Ga3AlP4 in P-4m2 by PBEsol => volume 20.2 Å³/atom
GaLuO3 in R3c, #161 by LDA => volume 10.8 Å³/atom
S2Ta, free-standing 2D crystal by PBEsol => mean distance to the nearest neighbour 2.462 Å, height between the outermost atoms 3.120 Å, lattice constant a 3.299 Å, mean distance from the Ta site to its 6 nearest neighbours 2.462 Å
N2OZr2 in I4/mmm, #139 by r²SCAN => bulk modulus 157 GPa
NbO4Ti in P2_1, #4, in the YNbO4 lattice by HSE03 => calculated band gap 0.00 eV
CoGe4Pt3 in Pm, #6, under biaxial strain of +1.5% in the (001) plane by r²SCAN => energy relative to the unstrained cell 5.589 meV/atom, mean in-plane stress, positive in tension 3.834 GPa
Li2O8Pd3Se in R-3m, #166 by PBE => density 5.408 g/cm³, mean distance to the nearest neighbour 1.924 Å, lattice constant a 6.042 Å, lattice constant c 15.74 Å, mean distance from the Se site to its 6 nearest neighbours 1.843 Å
AlCu in P4/mmm, #123 by PBE => calculated band gap 0.00 eV; vs measured: AlCu (C2/m): band gap = 0 eV (metallic, no gap)
Al4S3Se in Pm, #6 by GW (G₀W₀@PBE) => calculated band gap 2.78 eV
Ge2SeTe, free-standing 2D crystal by PBE0@PBE => ionization energy 4.70 eV
La2O7Zr2 pyrochlore, uniaxially strained by -1% along [110] by PBEsol => energy relative to the unstrained cell 1.103 meV/atom, uniaxial stress, positive in tension -2.342 GPa
β-quartz GeO2 in P6_222, #180, at 9 GPa by LDA => lattice constant a 4.947 Å, lattice constant c 6.165 Å, density 3.989 g/cm³, mean distance to the nearest neighbour 1.722 Å, shortest distance from O to its first shell of neighbours 1.722 Å, longest distance from O to its first shell of neighbours 1.722 Å; vs measured: GeO2 (phase not stated) at ambient pressure: density = 4.228 g/cm³ (298 K)
Ga2InP3 in I-4m2, #119, uniaxially strained by -2.4% along [100] by rev-vdW-DF2 => calculated band gap 0.78 eV
B2 CoFe in Pm-3m by r²SCAN (remark: doubtful: it includes the strain energy of another functional's geometry) => formation energy -0.22 eV/atom
γ-FeH2Ti in Cmmm, #65 by PBE (remark: doubtful) => density of states within about 0.2 eV of the Fermi level 0.693 states/eV per atom
Ca3Cr4Ga4 in I-43m, #217 by PBE => largest spin moment on one atom 0.000 μB
N2Nb4O in P-6m2, #187 by WC => calculated band gap 0.00 eV
Sr2RuSnO6 in Fm-3m by RPBE => calculated band gap 0.00 eV
Ba2O6SnZr in I4/m, #87 by PBEsol => lattice constant a 5.869 Å, lattice constant c 8.302 Å, density 6.742 g/cm³, mean distance to the nearest neighbour 2.240 Å
L12 Pt3Y by PW91 => volume 17.5 Å³/atom; vs measured: volume = 16.84 Å³/atom (diffraction)
wurtzite ZnS in P63mc by PBE => calculated band gap 2.27 eV; vs measured: band gap = 3.91 eV (2H, 2 K, gap at Gamma)
Se4TiZr in P-3m1, #164 by PBE+D3(BJ) => density 5.636 g/cm³, mean distance to the nearest neighbour 2.617 Å, lattice constant a 3.614 Å, lattice constant c 23.70 Å, mean distance from the Ti site to its 6 nearest neighbours 2.570 Å
Au2CoCu in C2/m, #12, at 3 GPa by CHGNet 0.3.0 (machine-learned potential) => volume 14.8 Å³/atom
CuPSr in P6_3/mmc, #194 by r²SCAN => volume 20.7 Å³/atom